DFT results

Calculations on Cu2GeSiY (space group I4mm) with SevenNet-l3i5 (machine-learned potential) yield a C44 of 52.61 GPa, a highest zone-center phonon frequency of the computed cell of 359.9 cm-1, a Hill-averaged Poisson ratio of 0.308, an aggregate compressional wave velocity VP of 5.121 km/s, a polycrystalline transverse sound velocity of 2.698 km/s and a ΘD (elastic) of 353.5 K.
Calculations on HfS2Se2Zr (space group P3m1) (superlattice, 1/1 stacking) with PBE+D3(BJ) yield a C44 of 13.19 GPa.
With PET-OMat-S+D3(BJ) (machine-learned potential), we obtain for In3GaTe2S2 (space group P3m1) a C44 of 8.87 GPa, a highest zone-center phonon frequency of the computed cell of 259.9 cm-1 and a Hill-averaged Poisson ratio of 0.285.
Calculations on HgMgPtSi (space group P6_3mc) with PET-OMAD-S (machine-learned potential) yield a C44 of 38.48 GPa.
With PET-OMat-S+D3(BJ) (machine-learned potential), we obtain for Al2In2SSe3 (space group P3m1) a C44 of 10.04 GPa and a highest zone-center phonon frequency of the computed cell of 374.9 cm-1.
With PET-OMat-S (machine-learned potential), we obtain for AlCCrNb (space group P6_3mc) a C44 of 124.0 GPa, a Hill-averaged Poisson ratio of 0.221, an aggregate compressional wave velocity VP of 7.128 km/s, a polycrystalline transverse sound velocity of 4.264 km/s and a ΘD (elastic) of 595.8 K.
Calculations on Ag4Se4Ti (space group I-42m) with PET-MAD-S 1.6 (machine-learned potential) yield a C44 of 7.54 GPa and a highest zone-center phonon frequency of the computed cell of 284.9 cm-1.
With PET-OMat-S (machine-learned potential), we obtain for CoNiPt (space group P3m1) a C44 of 78.67 GPa and a highest zone-center phonon frequency of the computed cell of 273.7 cm-1.
Calculations on CPb2Si (space group R3m) with PET-MAD-S 1.6 (machine-learned potential) yield a C44 of 23.87 GPa and a highest zone-center phonon frequency of the computed cell of 448.5 cm-1.
With PET-OMAD-S (machine-learned potential), we obtain for CNNbTi (space group P3m1) a C44 of 91.38 GPa, a Hill-averaged Poisson ratio of 0.281, an aggregate compressional wave velocity VP of 8.062 km/s, a polycrystalline transverse sound velocity of 4.447 km/s and a ΘD (elastic) of 681.1 K. When CNNbTi (alloy, Fm-3m) is measured, the Poisson's ratio is 0.22 (sound velocity).
With PET-MAD-S 1.6 (machine-learned potential), we obtain for ordered Si0.5Ge0.5C3 (space group P-4m2) (superlattice, 1/1 stacking) a C44 of 292.0 GPa, a Hill-averaged Poisson ratio of 0.158, a Vickers hardness HV from an empirical formula of 37.95 GPa, an aggregate compressional wave velocity VP of 11.94 km/s, a polycrystalline transverse sound velocity of 7.608 km/s and a ΘD (elastic) of 1232 K.
Calculations on Cd4S2SeTe (space group P-4m2) (superlattice, 1/1 stacking) with Stillinger-Weber (force field) yield a C44 of 36.11 GPa.
With LDA, we obtain for GeS2Se2Sn (space group P3m1) (superlattice, 1/1 stacking) a C44 of 15.09 GPa and a Hill-averaged Poisson ratio of 0.299.
With SevenNet-0 (machine-learned potential), we obtain for Hg2Zn2SeSTe2 (space group P3m1) (1 + 1 superlattice) a C44 of 11.59 GPa.
Calculations on BrCsI2Sn perovskite (space group P4/mmm) with PET-OMAD-S (machine-learned potential) yield a C44 of 4.19 GPa.
Calculations on AsGa2In2P2Sb (space group P3m1) (superlattice, 1/1 stacking) with PBEsol (remark: doubtful) yield a C44 of 23.36 GPa, a Hill-averaged Poisson ratio of 0.283, a Vickers hardness HV from an empirical formula of 4.591 GPa, an aggregate compressional wave velocity VP of 4.430 km/s, a polycrystalline transverse sound velocity of 2.436 km/s and a ΘD (elastic) of 274.9 K.
With Stillinger-Weber (force field), we obtain for CdHgS4Zn2 (space group P3m1) (superlattice, 1/1 stacking) a C44 of 26.27 GPa.
With PBEsol, we obtain for Al2As3Ga2Sb (space group P3m1) (superlattice, 2/2 stacking) a C44 of 29.25 GPa, a highest zone-center phonon frequency of the computed cell of 350.4 cm-1, a Hill-averaged Poisson ratio of 0.272, a Vickers hardness HV from an empirical formula of 5.286 GPa, an aggregate compressional wave velocity VP of 4.916 km/s and a polycrystalline transverse sound velocity of 2.752 km/s.
With SevenNet-0 (machine-learned potential), we obtain for Ag2Na2SeTe (space group P4/nmm) (superlattice, 2/2 stacking) a C44 of 8.88 GPa.
With MACE-MPA-0 (machine-learned potential), we obtain for As4BaCd4Sr (space group P-3m1) (superlattice, 1/1 stacking) a C44 of 22.69 GPa, a Hill-averaged Poisson ratio of 0.283, an aggregate compressional wave velocity VP of 3.737 km/s, a polycrystalline transverse sound velocity of 2.056 km/s and a ΘD (elastic) of 226.3 K.
With PET-OMat-S (machine-learned potential), we obtain for NiFe2Co (space group P-6m2) a C44 of 38.87 GPa and a highest zone-center phonon frequency of the computed cell of 276.0 cm-1.
With EAM (force field), we obtain for FePdNiPt (space group P4/mmm) (1 + 1 superlattice) a C44 of 86.68 GPa, a Hill-averaged Poisson ratio of 0.358, an aggregate compressional wave velocity VP of 4.385 km/s, a polycrystalline transverse sound velocity of 2.060 km/s and a ΘD (elastic) of 293.4 K.
With PET-OMAD-S+D3(BJ) (machine-learned potential), we obtain for 1T-HfSe2 a C44 of 25.54 GPa and a Hill-averaged Poisson ratio of 0.199.
Calculations on C2NbSi (space group P6_3mc) with PET-OMAD-S (machine-learned potential) yield a C44 of 43.19 GPa.